Computed values

crystal & symmetry & experimental value & method & lattice constant a [Å] \\
\hline
Cd4As2I3 & Pa-3 & a = 12.993 Å (diffraction) & AM05 & 13.062 \\